Computed values

NbTaP₄ in Cm by GGA-PBEsol => bulk modulus K 172 GPa
SnGe₂O₆ in C2 by GGA-PBEsol => bulk modulus K 28 GPa
Sn₂GeSiO₈ in P1̄ by GGA-PBEsol => bulk modulus K 213 GPa
GaIn₂AlP₄ in Pm by GGA-PBEsol => bulk modulus K 76 GPa
chalcopyrite zinc silicon diphosphide in I4̄2d by GGA-PBE => bulk modulus K 90 GPa [lab value: bulk modulus 97.5 GPa (powder)]
Pb₄Te₃S in Pm3̄m by GGA-PBEsol => bulk modulus K 48 GPa
Pb₂BiLa in P4/mmm by DFT-LDA => bulk modulus K 59 GPa
InAlO3 in C2/m by MACE-MPA-0+D3(BJ) (machine-learned potential) => bulk modulus K 149 GPa
CoMnCaP₂ in I4̄m2 by PET-OMat-S (machine-learned potential) => bulk modulus K 74 GPa
Ga5AlN6 in R3 by GFN1-xTB (tight binding) => bulk modulus K 98 GPa
AlSc₅N₆ in C2/m by GGA-PBE => bulk modulus K 203 GPa
B2 WTa by rev-vdW-DF2 => bulk modulus K 252 GPa
PbSn₂SiGe₄ in Pm by GFN1-xTB (tight binding) => bulk modulus K 61 GPa
W₃Ta in Cmmm by EAM (force field) => bulk modulus K 277 GPa
Al₆NbTa in C2/m by GGA-PBEsol => bulk modulus K 136 GPa
ZnCd₃Te₂Se₂ in Cmm2 by Stillinger-Weber (force field) => bulk modulus K 52 GPa
La₄Li₄Si₅Ge in Cm by PET-MAD-S 1.6 (machine-learned potential) => bulk modulus K 61 GPa
SnMg₄SiO₈ in F4̄3m by GGA-PBEsol => bulk modulus K 160 GPa
GaAlN₂ in Cm by PET-OMAD-S (machine-learned potential) => bulk modulus K 189 GPa
GaIn₃P₄ in P4̄3m by GGA-PBEsol => bulk modulus K 71 GPa
Hg2SeS in P-4m2 by GGA-PBE => bulk modulus K 47 GPa
RhRuO₄ in P2₁/c by SevenNet-l3i5 (machine-learned potential) => bulk modulus K 247 GPa
molybdenum (Mo) by PET-MAD-S 1.6 (machine-learned potential) => bulk modulus K 174 GPa [lab value: bulk modulus 263 GPa (bcc, polycrystal)]
SnZn₄GeSi₂N₈ in P1 by PET-MAD-S 1.6 (machine-learned potential) => bulk modulus K 180 GPa